Computed values

Within PBEsol, a (001)-oriented surface of tetragonal ordered Mg0.5Zn0.5O (I41/amd) (4.3 Å thick film) is found to have a calculated lowest direct band-gap energy E_dir of 2.647 eV. As measured, Mg0.5Zn0.5O (alloy, P63mc) has a band gap of 4.5 eV (film). A (11-20)-oriented surface of rhombohedral Pb3Sn2Se5 (R-3m) (4.3 Å thick film) was studied in LDA, where its calculated lowest direct band-gap energy E_dir equals 1.190 eV. A (010)-oriented surface of orthorhombic Mg2ZnO3 (Cmmm) (12.7 Å thick film) was studied in HSE06, where its calculated lowest direct band-gap energy E_dir equals 4.553 eV. Within HSE06, monoclinic BaSF (C2/m) is found to have a calculated lowest direct band-gap energy E_dir of 3.690 eV. When BaSF (C2/m) is measured, the band gap is 2.7 eV (optical reflectance). Within HISS, a (010)-oriented surface of monoclinic Ca6SeTe5 (C2/m) (19.8 Å thick film) is found to have a calculated lowest direct band-gap energy E_dir of 2.460 eV. Within HISS, the (11-20) surface of LiSnBr3 (R3c) (3.6 Å film) is found to have a calculated lowest direct band-gap energy E_dir of 4.592 eV. An isolated sheet of monoclinic Ti2Pt3Se10 (C2/m) (1-layer) was studied in r²SCAN+D3(BJ), where its calculated lowest direct band-gap energy E_dir equals 0.374 eV. The (010) surface of Lu2S2Te (Immm) (7.8 Å film) was studied in HSE06, where its calculated lowest direct band-gap energy E_dir equals 2.833 eV. A (110)-oriented surface of zinc blende beryllium polonide (F-43m) (12.3 Å thick film) was studied in HSE06, where its calculated lowest direct band-gap energy E_dir equals 2.480 eV. monoclinic Ga2AlB2As5 (Cm) was studied in HSE06, where its calculated lowest direct band-gap energy E_dir equals 1.084 eV. Within HSE06, a (101)-oriented surface of tetragonal SrBe2N2 (I4/mcm) (8.9 Å thick film) is found to have a calculated lowest direct band-gap energy E_dir of 2.819 eV. An isolated sheet of alpha-zirconium(II) iodide (1-layer) was studied in HSE12, where its calculated lowest direct band-gap energy E_dir equals 0.983 eV. As measured, bulk ZrI2 (α (β-MoTe2 type), P21/m) has a band gap of 0.1 eV (approximate, electrical). Within mTASK, a (010)-oriented surface of orthorhombic CaAs2 (Pnma) (9.4 Å thick film) is found to have a calculated lowest direct band-gap energy E_dir of 1.550 eV. In3Al2NP4 (Cm) was studied in PBEsol, where its calculated lowest direct band-gap energy E_dir equals 0.477 eV. orthorhombic Sc2InN3 (Pmmn) was studied in HSE06, where its calculated lowest direct band-gap energy E_dir equals 2.123 eV. Within r²SCAN+D3(BJ), a (100)-oriented surface of tetragonal In2Ga2BAs5 (I-4m2) (7.9 Å thick film) is found to have a calculated lowest direct band-gap energy E_dir of 0.516 eV. Within TM, orthorhombic MgZrN2 (Pnma) is found to have a calculated lowest direct band-gap energy E_dir of 1.506 eV. Within HSE06, the (001) surface of SrOsO3 (C2/m) (4.1 Å film) is found to have a calculated lowest direct band-gap energy E_dir of 0.898 eV. Within HSE06, a (010)-oriented surface of orthorhombic BaZn2Sb2 (Pnma) (6.7 Å thick film) is found to have a calculated lowest direct band-gap energy E_dir of 1.154 eV. A (001)-oriented surface of foordite tin niobate (8.3 Å thick film) was studied in r²SCAN+D3(BJ), where its calculated lowest direct band-gap energy E_dir equals 2.838 eV. A (100)-oriented surface of tetragonal Li2BaGeO4 (I-42m) (5.4 Å thick film) was studied in HISS+SOC, where its calculated lowest direct band-gap energy E_dir equals 5.004 eV. hexagonal RbZnP (P-6m2) was studied in HSE06, where its calculated lowest direct band-gap energy E_dir equals 1.433 eV and its reciprocal of the direction-averaged inverse hole effective mass equals 0.268 m₀. Within GW (G₀W₀@r²SCAN), monoclinic CsGaSe2 (C2/c) is found to have a calculated lowest direct band-gap energy E_dir of 4.107 eV. Within HSE06, a (010)-oriented surface of monoclinic Rb2MgZn2Se4 (C2/m) (6.0 Å thick film) is found to have a calculated lowest direct band-gap energy E_dir of 1.531 eV. Within PBEsol, a (110)-oriented surface of chalcopyrite copper gallium selenide (5.9 Å thick film) is found to have a calculated lowest direct band-gap energy E_dir of 0.888 eV. In the lab, bulk CuGaSe2 (chalcopyrite, I-42d) shows a band gap of 1.65 eV. Within r²SCAN+D4, a (010)-oriented surface of monoclinic AgCd2GaSe4 (Cm) (8.4 Å thick film) is found to have a calculated lowest direct band-gap energy E_dir of 1.511 eV. In the lab, bulk AgCd2GaSe4 (Pmn21) shows a band gap of 1.7 eV (293 K, optical absorption edge). Within HSE06, a (010)-oriented surface of monoclinic AgGaSTe (Cc) (8.4 Å thick film) is found to have a calculated lowest direct band-gap energy E_dir of 2.328 eV. A (0001)-oriented surface of ilmenite zinc tin trioxide (4.7 Å thick film) was studied in HSE06@PBE, where its calculated lowest direct band-gap energy E_dir equals 4.204 eV. When bulk ZnSnO3 (R-3) is measured, the band gap is 3.7 eV (powder, optical absorption). Within HSE06, a (010)-oriented surface of orthorhombic CaBi2O4 (Fdd2) (14.9 Å thick film) is found to have a calculated lowest direct band-gap energy E_dir of 3.105 eV. Within N12-SX, a (010)-oriented surface of monoclinic Bi3PS3 (P21/m) (8.1 Å thick film) is found to have a calculated lowest direct band-gap energy E_dir of 1.248 eV. A (111)-oriented surface of cubic lithium hexahydridoplatinate(IV) (Fm-3m) (7.6 Å thick film) was studied in HSE06, where its calculated lowest direct band-gap energy E_dir equals 4.858 eV. Within SCAN, CsThS2F (P21/m) is found to have a calculated lowest direct band-gap energy E_dir of 3.423 eV.